Simulation summary

Crystal	Space group	lab value	Functional	Result
monoclinic ordered NpBr0.5Cl2.5	No. 6	-	r2SCAN+rVV10	nearest neighbours (Np–Cl) 2.88 Å; nearest neighbours (Np–Br) 3.04 Å
ThBe13	Fm-3c	volume 10.03 Å³/atom (diffraction)	r2SCAN	volume 9.9 Å³/atom
Mg3Al8	C2/m	-	r2SCAN	elastic constant (C44) 46.3 GPa; elastic constant (C55) 32.9 GPa; elastic constant (C66) 43.9 GPa; elastic constant (C15) -3.8 GPa; elastic constant (C25) -4.0 GPa; elastic constant (C35) 5.5 GPa
Hf5NbN6	C2/m	-	r2SCAN	electrons per atom (filled shells, Hf 5d) 2.3; band centre from the Fermi level (filled shells, Hf 5d) -5.10 eV; electrons per atom (filled shells, Nb 4d) 3.8; band centre from the Fermi level (filled shells, Nb 4d) -3.32 eV; electrons per atom (filled shells, N 2p) 4.1; band centre from the Fermi level (filled shells, N 2p) -6.00 eV
cubic CrGa4	No. 229	-	r2SCAN	interband ε2 (3 eV) 25; interband ε2 (5 eV) 11
Zr4N5	C2/m	-	r2SCAN	resistivity times mean free path along worst axis 51.7 ×10⁻¹⁶ Ω m²
orthorhombic NbPd2Ti	No. 47	-	r2SCAN	nearest neighbours (Pd–Pd) 2.76 Å; nearest neighbours (Ti–Nb) 2.80 Å
Sc4GeP2	Cmcm	-	r2SCAN	log moment slope with log volume 0.55; hydrostatic bulk modulus 89.1 GPa